First-principles data

With SevenNet-l3i5 (machine-learned potential), we obtain for Zr3Ge3N8 in R3 (remark: doubtful: it relaxed to a cell whose proportions differ from the given one's by over 8%) an average volume per atom of 12.9 Å³ per atom. Calculations on ScBi2FeO6 in R3 (+1% biaxial strain parallel to (0001)) with GGA-PBEsol yield an average volume per atom of 13.1 Å³ per atom. Calculations on PbGe2SnTe5 in P3m1 (pressure: 0.5 GPa) with vdW-DF yield an average volume per atom of 34.4 Å³ per atom. When Zn (P63/mmc) is measured, the volume is 15.21 Å³/atom (diffraction). Calculations on hcp zinc metal in P6_3/mmc with GGA-PBEsol yield an average volume per atom of 14.0 Å³ per atom. With PET-MAD-S 1.6 (machine-learned potential), we obtain for LuNbN2F2 in P-4m2 an average volume per atom of 11.9 Å³ per atom. Calculations on TaMoCo4 in F-43m with GGA-PBE yield an average volume per atom of 12.3 Å³ per atom. With GGA-PBE, we obtain for SnGeSi2O8 in Cmmm an average volume per atom of 9.5 Å³ per atom. Calculations on ZrSi5C3Ge3 in P3m1 with GGA-PBEsol yield an average volume per atom of 16.1 Å³ per atom.